{"compound": "Ruddlesden-Popper Ba2ZrO4", "space_group": "I4/mmm, no. 139", "system": "Rb_Ba, sublattice concentration 1/10", "method": "HSE06", "calculated widest gap near the Fermi level [eV]": 4.373, "calculated gap between filled and empty levels [eV]": 0.066, "net spin moment of the cell [μB]": 1, "largest spin moment on one atom [μB]": 0.328}
{"compound": "LiSbF6", "space_group": "R-3", "system": "Hg substituting for Li, 1 in 4", "method": "evGW0@r2SCAN", "calculated widest gap near the Fermi level [eV]": 4.311, "calculated gap between filled and empty levels [eV]": 3.355}
{"compound": "Ba3YSb3", "space_group": "C2/c, no. 15", "system": "Ca_Ba (4-fold site), sublattice concentration 1/12", "method": "LDA", "calculated widest gap near the Fermi level [eV]": 0.342, "calculated gap between filled and empty levels [eV]": 0.342}
{"compound": "ordered Sc0.75Al0.25N", "space_group": "Pmmm, no. 47", "system": "Pb_Sc (site 2 of 2), sublattice concentration 1/12", "method": "HSE06", "calculated widest gap near the Fermi level [eV]": 1.587, "calculated gap between filled and empty levels [eV]": 0.000}
{"compound": "Cs3Rb2CuSb2", "space_group": "R-3m", "system": "neutral Cs vacancy (next to 2 Cs, 6 Rb and 6 Sb), 32-atom cell", "method": "r2SCAN", "calculated widest gap near the Fermi level [eV]": 1.352, "calculated gap between filled and empty levels [eV]": 0.000}
{"compound": "Li2PdTeO6", "space_group": "R3, no. 146", "system": "neutral Te_i, 40 atoms/cell", "method": "M06-SX", "calculated widest gap near the Fermi level [eV]": 2.464, "calculated gap between filled and empty levels [eV]": 2.464}
{"compound": "Ag2In2S3Se", "space_group": "C2, no. 5", "system": "Ga_In, sublattice concentration 1/12", "method": "DD-RSH-CAM", "calculated widest gap near the Fermi level [eV]": 1.793, "calculated gap between filled and empty levels [eV]": 1.793}
{"compound": "SrInClBr2", "space_group": "P21/m", "method": "r2SCAN", "calculated widest gap near the Fermi level [eV]": 3.249, "calculated gap between filled and empty levels [eV]": 3.249}
{"compound": "ordered Sc0.5In0.5N", "space_group": "R3m, no. 160", "system": "Sb_N (site 1 of 8), sublattice concentration 1/24", "method": "HSE06", "calculated widest gap near the Fermi level [eV]": 1.029, "calculated gap between filled and empty levels [eV]": 1.029}
{"compound": "stannite Cu2HgSiTe4", "space_group": "I-42m", "system": "Au substituting for Cu, 1 in 8", "method": "HSE06", "calculated widest gap near the Fermi level [eV]": 0.764, "calculated gap between filled and empty levels [eV]": 0.764}
{"compound": "MgHf2O5", "space_group": "Cmc21, no. 36", "system": "neutral V_O (site 3 of 5), 32 atoms/cell", "method": "HSE06", "calculated widest gap near the Fermi level [eV]": 3.168, "calculated gap between filled and empty levels [eV]": 3.044}
{"compound": "TlMnAlF6", "space_group": "P312, no. 149", "system": "O_F, sublattice concentration 1/18", "method": "HISS", "calculated widest gap near the Fermi level [eV]": 4.343, "calculated gap between filled and empty levels [eV]": 4.343, "net spin moment of the cell [μB]": 14, "largest spin moment on one atom [μB]": 4.483}
{"compound": "YCuSe2", "space_group": "P3m1, no. 156", "method": "HSE06", "calculated widest gap near the Fermi level [eV]": 2.093, "calculated gap between filled and empty levels [eV]": 2.093}
{"compound": "KTaO3", "space_group": "Cmmm, no. 65", "system": "neutral V_O (site 3 of 3), 30 atoms/cell", "method": "r2SCAN", "remark": "doubtful: the moment doesn't fit the electron count, so bands are partly filled on this k-mesh", "calculated widest gap near the Fermi level [eV]": 2.636, "calculated gap between filled and empty levels [eV]": 0.000, "lab value": "undoped KTaO3 (perovskite): band gap 3.5 eV (indirect)"}
{"compound": "SnGe4SiN8", "space_group": "F-43m, no. 216", "system": "neutral Si_Ge, 28 atoms/cell", "method": "DSH", "calculated widest gap near the Fermi level [eV]": 3.706, "calculated gap between filled and empty levels [eV]": 3.706}
{"compound": "SrAg6F8", "space_group": "R-3", "system": "Cl substituting for F (7-fold site), 1 in 24", "method": "r2SCAN", "calculated widest gap near the Fermi level [eV]": 1.186, "calculated gap between filled and empty levels [eV]": 1.186}
{"compound": "Sn4PtS8Se2", "space_group": "Cm, no. 8", "system": "Br_Se (site 2 of 2), sublattice concentration 1/4", "method": "rVV10", "calculated widest gap near the Fermi level [eV]": 0.807, "calculated gap between filled and empty levels [eV]": 0.000}
{"compound": "SrZnO2", "space_group": "P3121", "method": "DD-RSH-CAM", "calculated widest gap near the Fermi level [eV]": 5.532, "calculated gap between filled and empty levels [eV]": 5.532, "lab value": "SrZnO2 (Pnma): band gap 3.95 eV (nanostructure, optical absorption edge)"}
{"compound": "La3MoO6", "space_group": "R-3, no. 148", "system": "neutral V_Mo (site 1 of 2), 40 atoms/cell", "method": "HSE06", "remark": "not the ground state", "calculated widest gap near the Fermi level [eV]": 1.811, "calculated gap between filled and empty levels [eV]": 1.811, "largest spin moment on one atom [μB]": 1.782}
{"compound": "Hf2SnS4Se2", "space_group": "Cm, no. 8", "system": "neutral Se_i, 27 atoms/cell", "method": "rev-vdW-DF2", "calculated widest gap near the Fermi level [eV]": 0.440, "calculated gap between filled and empty levels [eV]": 0.440}
{"compound": "Y2Tl2SSe3", "space_group": "P3m1, no. 156", "system": "neutral V_Y (next to 6 Se), 32 atoms/cell", "method": "DD-r2SCANH", "calculated widest gap near the Fermi level [eV]": 1.363, "largest spin moment on one atom [μB]": 0.156}
{"compound": "ZnIn3AsTe4", "space_group": "P1, no. 1", "system": "Al_Zn, sublattice concentration 1/4", "method": "SG4", "calculated widest gap near the Fermi level [eV]": 0.608, "calculated gap between filled and empty levels [eV]": 0.000}
{"compound": "BaMgF4", "space_group": "Cmc21, no. 36", "system": "Cu_Mg, sublattice concentration 1/4", "method": "r2SCANh", "calculated widest gap near the Fermi level [eV]": 3.503, "calculated gap between filled and empty levels [eV]": 3.503, "net spin moment of the cell [μB]": 1, "largest spin moment on one atom [μB]": 0.824, "lab value": "undoped BaMgF4 (Cmc21): optical gap 9.5 eV (absorption onset from transmission and excitation spectra)"}
{"compound": "Mg2Cd3S3Te2", "space_group": "Cm, no. 8", "method": "HSE06", "calculated widest gap near the Fermi level [eV]": 1.028, "calculated gap between filled and empty levels [eV]": 1.028}
{"compound": "ordered In0.625Al0.375Sb", "space_group": "Pm, no. 6", "system": "neutral V_In (site 4 of 5), 32 atoms/cell", "method": "r2SCAN+rVV10", "calculated widest gap near the Fermi level [eV]": 0.634, "calculated gap between filled and empty levels [eV]": 0.000}
{"compound": "LaFeAl2O6", "space_group": "R3, no. 146", "system": "neutral Fe_Al (site 2 of 2), 40 atoms/cell", "method": "DD-r2SCANH", "remark": "not the ground state", "calculated widest gap near the Fermi level [eV]": 3.942, "calculated gap between filled and empty levels [eV]": 3.942, "net spin moment of the cell [μB]": 25, "largest spin moment on one atom [μB]": 4.173}
{"compound": "Ge2Si", "space_group": "C2, no. 5", "method": "PBEsol", "calculated widest gap near the Fermi level [eV]": 0.654, "calculated gap between filled and empty levels [eV]": 0.654}
{"compound": "Mg2Zn5O7", "space_group": "C2/m, no. 12", "method": "HSE06", "calculated widest gap near the Fermi level [eV]": 3.380, "calculated gap between filled and empty levels [eV]": 3.380}
{"compound": "MgZn7SSe7", "space_group": "Cm, no. 8", "method": "PBEsol", "calculated widest gap near the Fermi level [eV]": 1.441, "calculated gap between filled and empty levels [eV]": 1.441}
{"compound": "ordered Cd0.5Hg0.5Te", "system": "Zn_Hg in a sheet, sublattice concentration 1/8", "method": "HSE06", "calculated widest gap near the Fermi level [eV]": 2.424, "calculated gap between filled and empty levels [eV]": 2.424}
{"compound": "CsMg2Cd2As3", "space_group": "Pmmm, no. 47", "method": "r2SCAN+rVV10", "calculated widest gap near the Fermi level [eV]": 1.047, "calculated gap between filled and empty levels [eV]": 1.047}
{"compound": "zinc-blende MgS", "method": "evGW@r2SCAN", "calculated widest gap near the Fermi level [eV]": 5.630, "calculated gap between filled and empty levels [eV]": 5.630}